Simulation summary

WC predicts that CuV3N (space group Pm-3m) has a D(E) averaged from about 0.2 eV below to about 0.2 eV above E_F of 1.037 states/eV per atom.

DFT (r2SCAN) predicts that Ta4W5 (space group I4/mmm) has a volume per atom of 16.7 A^3/atom.

HSE06+D3 predicts that β-krypton difluoride (space group P4_2/mnm) (pressurized to 3 GPa) has an average electron effective mass of 0.98 mₑ.

DFT-PBEsol gives CoCuCl3I (space group P1) a D(E) averaged from about 0.2 eV below to about 0.2 eV above E_F of 0.766 states/eV per atom, a spin polarization P close to the Fermi level of -71.95 % and a largest on-site spin moment of 2.457 Bohr magnetons.

MS-PBEl predicts that AlHfTi6 (space group P-6m2) (remark: doubtful: it includes the strain energy of another functional's geometry) has a ΔE_f of -0.07 eV atom⁻¹.

DFT (LDA) predicts that Pt2TiSe3Te3 (space group P3m1) has a D(E) averaged from about 0.2 eV below to about 0.2 eV above E_F of 0.443 states/eV per atom.

rev-vdW-DF2 gives SnGe3P4 (space group R-3m) a calculated energy band gap of 0.00 eV.

DFT (r2SCAN) predicts that CoNi4La (space group Cmmm) has a D(E) averaged from about 0.2 eV below to about 0.2 eV above E_F of 0.739 states/eV per atom, a spin polarization P close to the Fermi level of -56.66 % and a largest on-site spin moment of 1.837 Bohr magnetons.

DFT-PBEsol gives AlLaSiO (space group P6_3mc) (pressurized to 5 GPa) a volume per atom of 18.4 A^3/atom.

rev-vdW-DF2 predicts that CF5NS2 (space group P-1) (+1% biaxial strain in the (100) plane) (remark: doubtful) has an average electron effective mass of 2.78 mₑ.

DFT-PBEsol gives Al5GaAs6 (space group Pmm2) ((001) biaxial strain, ε_∥ = +2.4%, ε_⊥ = 0) a minimum optical phonon frequency ω_min at the Γ point (imaginary modes negative) of 63.34 cm-1.

HSEsol gives Rb2LaLuTe4 (space group P2/m) (remark: doubtful) an average electron effective mass of 0.45 mₑ.

DFT (r2SCAN) gives LaPtBiO (space group P4/nmm) a calculated density of 10.91 g/cc, a mean nearest-neighbour distance of 2.583 angstrom, a unit-cell edge length a of 4.429 angstrom, a lattice constant c of 8.675 angstrom and a mean Bi-site bond distance (CN = 4) of 2.710 angstrom.

DFT-PBEsol gives CaCsSbCl6 (space group P312) (remark: without LO-TO splitting) a highest optical phonon frequency at Γ of 258 cm-1.

HSEsol gives gamma-Ni3Mo a volume per atom of 11.1 A^3/atom. Experiment gives Ni3Mo (Pmmn) a volume of 11.90 Å³/atom (diffraction).

hybrid DFT (HSE06) predicts that AlGa4CuTe8 (space group P-42m) (-1.5% axial strain in the [001] direction) has a unit-cell edge length a of 5.965 angstrom, a lattice constant c of 11.86 angstrom, a calculated density of 5.469 g/cc, a mean nearest-neighbour distance of 2.610 angstrom, a minimum distance from Al to its nearest neighbors of 2.631 angstrom and a longest Al–X distance (X = first-shell neighbor) of 2.631 angstrom.